DFT results

γ-silicon nitride by DFT-r2SCAN => energy of formation -1.11 eV per atom [experiment: formation enthalpy = -776 kJ/mol (powder, oxide melt drop solution calorimetry)]